Computed values

* tetragonal Tl2BaTa2O7 (I4/mmm): r2SCAN+SOC Eg (r2SCAN+SOC) 2.25 eV
* half-Heusler TiPtGe (F-43m): r2SCAN+SOC Eg (r2SCAN+SOC) 0.96 eV
* monoclinic C5H3CdN5O2 (P21/c): r2SCAN+SOC Eg (r2SCAN+SOC) 2.55 eV
* marcasite-type osmium diphosphide: r2SCAN+SOC Eg (r2SCAN+SOC) 0.87 eV; vs measured: band gap 1.13 eV (powder, 298 K, diffuse reflectance)
* monoclinic Rb2NaInI4 (P2/m): r2SCAN+SOC Eg (r2SCAN+SOC) 2.95 eV
* triclinic C10H10Br2N2O3 (P-1): r2SCAN+SOC Eg (r2SCAN+SOC) 3.37 eV
* C16H28N2O5 (P1): r2SCAN+SOC Eg (r2SCAN+SOC) 4.10 eV
* monoclinic BaTh2S5 (P21/c): r2SCAN+SOC Eg (r2SCAN+SOC) 2.06 eV
* tetragonal LiBaZr2F11 (I4/m): r2SCAN+SOC Eg (r2SCAN+SOC) 6.72 eV
* tetragonal C10H6Cl6HgN2 (P-4b2): r2SCAN+SOC Eg (r2SCAN+SOC) 3.16 eV
* monoclinic C9H15N9OZn (Cc): r2SCAN+SOC Eg (r2SCAN+SOC) 4.80 eV
* monoclinic C4H14Br4N2Sn (P21/c): r2SCAN+SOC Eg (r2SCAN+SOC) 2.96 eV